DFT results

magnesium titanium tin oxide Mg4TiSnO8 [F-43m], lattice parameters set to Mg4SnSiO8 values | PBEsol | ε_s: 9.2
layered hexagonal aluminium nitride [P63/mmc] | PBE+D3(BJ)-ATM | ε_s: 22.1; vs experiment: AlN (P63mc): static permittivity 8.9 (at 1 GHz)
3C-carborundum [F-43m], -1.2% axial strain in the [001] direction | PBEsol | ε_s: 10.4; vs experiment: unstrained SiC (3C, F-43m): static permittivity 9.7 (298 K)
Sr2TiSnO6 [I4/m] | PBE | ε_s: 35.5
phenacite-type germanium(IV) nitride | PBEsol | ε_s: 10.2; vs experiment: Ge3N4 (amorphous): static permittivity 8 (film, vapor deposited, average over growth temperatures)
hafnium germanate [Cmmm] | PBE | ε_s: 22.1
zinc-blende ZnS [F-43m], at 3 GPa | PBE | ε_s: 8.9; vs experiment: ZnS (sphalerite, F-43m) at ambient pressure: static permittivity 8.3 (at 10^12 Hz)
B1 magnesium sulphide | PBE+D3 | ε_s: 15.1; vs experiment: static permittivity 11 (rock salt)
ordered AlP0.25As0.5Sb0.25 [Pmm2], +0.8% axial strain in the [100] direction | PBEsol (remark: doubtful) | ε_s: 12.1
ordered NaBr0.75Cl0.25 [Pm-3m], at 1.5 GPa | PBEsol | ε_s: 6.1
ordered ZnS0.5Se0.5 [P3m1], at 3 GPa | PBE | ε_s: 9.4
ordered Sc0.5In0.5N [P3m1], -3% (0001) biaxial strain, out-of-plane dimension fixed | r²SCAN | ε_s: 11.2
KNaO [F-43m] | PBE | ε_s: 9.7
α-quartz germanium oxide | LDA | ε_s: 6.5; vs experiment: GeO2 (P42/mnm): static permittivity 14.5 (single crystal, in the basal plane, infrared reflectance)
ZrSi2N4 [R3m], ε_biax = +3.6% in the (0001) plane | PBEsol | ε_s: 26.2
Mg2SnSiO6 [R3], +3.6% uniaxial strain along [0001] | PBE | ε_s: 11.8